With r2SCAN meta-GGA, we obtain for trigonal Co3WN5 in P3m1, trigonal (remark: the magnetic order is undecided) a largest atomic moment of 1.54 μB, a magnetisation of 0.37 T, a size of the spin polarisation at Fermi level of 24 % and a lead of parallel spins over the best other order of 0.7 meV per magnetic atom.
With r2SCAN meta-GGA, we obtain for triclinic HfNb2O5 in P-1, triclinic (remark: the magnetic order is undecided) a largest atomic moment of 0.42 μB, a magnetisation of 0.05 T, a size of the spin polarisation at Fermi level of 43 % and a lead of parallel spins over the best other order of 0.0 meV per magnetic atom.
With r2SCAN+U, we obtain for cubic ordered Rb0.75Na0.25Fe3O5 in F23, cubic a largest atomic moment of 3.67 μB, a magnetisation of 0.00 T and a lead of parallel spins over the best other order of -285 meV per magnetic atom.
Calculations on TiCrGe in Pnma with r2SCAN meta-GGA yield a largest atomic moment of 2.64 μB, a magnetisation of 0.00 T, a size of the spin polarisation at Fermi level of 0.00 % and a lead of parallel spins over the best other order of -265 meV per magnetic atom.
Calculations on K3OsTa2O6(BO3)2 in Ima2 with r2SCAN meta-GGA yield a largest atomic moment of 1.21 μB, a magnetisation of 0.00 T and a lead of parallel spins over the best other order of -88 meV per magnetic atom.
Calculations on triclinic BaCrMoTe4 in P1, triclinic with r2SCAN meta-GGA (remark: the magnetic order is undecided) yield a largest atomic moment of 3.36 μB, a magnetisation of 0.15 T, a size of the spin polarisation at Fermi level of 29 % and a lead of parallel spins over the best other order of 0.0 meV per magnetic atom.
Calculations on orthorhombic FeSi2 (iron disilicide) in Pmmn, orthorhombic with r2SCAN meta-GGA yield a largest atomic moment of 0.96 μB and a size of the spin polarisation at Fermi level of 0.00 %.
Calculations on tetragonal Mn2IrAl in P4/mmm, tetragonal with r2SCAN meta-GGA yield a largest atomic moment of 3.60 μB, a magnetisation of 0.04 T, a size of the spin polarisation at Fermi level of 59 % and a lead of parallel spins over the best other order of -189 meV per magnetic atom.
Calculations on Cr2SnO5 in Pnna with r2SCAN+U+rVV10 yield a largest atomic moment of 2.39 μB, a magnetisation of 0.00 T and a lead of parallel spins over the best other order of -68 meV per magnetic atom.
Measurements on MnCoGa2 (Fm-3m) find a saturation moment per atom of 0.335 μB (5 K, magnetometry). Calculations on tetragonal MnCoGa2 in P4/mmm, tetragonal with r2SCAN meta-GGA yield a largest atomic moment of 3.32 μB, a magnetisation of 0.59 T, a size of the spin polarisation at Fermi level of 14 % and a lead of parallel spins over the best other order of 27 meV per magnetic atom.
With r2SCAN meta-GGA, we obtain for monoclinic Sr3Tm2Si5 in P21/m, monoclinic (remark: 4f moments left out; the magnetic order is undecided) a largest atomic moment of 0.06 μB, a magnetisation of 0.02 T and a size of the spin polarisation at Fermi level of 9 %.
Calculations on K2Ba3Nb2Re2O13 in I4/mmm with r2SCAN meta-GGA yield a largest atomic moment of 0.99 μB, a magnetisation of 0.00 T, a size of the spin polarisation at Fermi level of 0.00 % and a lead of parallel spins over the best other order of -258 meV per magnetic atom.